Calculated properties

LuYO3 [P3m1], on the lattice of LaYO3 by DFT-PBE => static relative permittivity 118.8
CoPtAl2 [P4/mmm] by DFT (LDA) => D(E) averaged from about 0.2 eV below to about 0.2 eV above EF 0.533 states/eV per atom, mean carrier speed at the Fermi energy 4.470 10⁵ m/s, spin polarization around the Fermi energy -2.67 %, maximum spin magnetic moment on a single atom 0.552 μ_B
AgZn2GaO4 [P2/m], +2.4% uniaxial strain along [001] by PET-OMat-S (machine-learned potential) => volume 11.8 A^3/atom
Heusler FeCo2In by DFT-PBEsol (remark: doubtful) => D(E) averaged from about 0.2 eV below to about 0.2 eV above EF 0.330 states/eV per atom, spin polarization around the Fermi energy 26.45 %
alpha-quartz SiO2 [P3221], -1.5% biaxial strain in the (0001) plane by HSE06@PBE => theoretical direct band gap 7.895 eV; vs expt.: unstrained SiO2 (P42/mnm): optical gap = 8.75 eV (single crystal, 290 K, optical absorption threshold)
ordered In0.5Ga0.5As [Pmn21] by DFT-PBEsol => volume 25.3 A^3/atom
ordered Ba0.5Sr0.5ZrO3 [Imm2] by HSE06@PBE => theoretical direct band gap 5.418 eV
CdPbAs2 [P-4m2], at 2 GPa by DFT-PBEsol (remark: doubtful) => D(E) averaged from about 0.2 eV below to about 0.2 eV above EF 0.129 states/eV per atom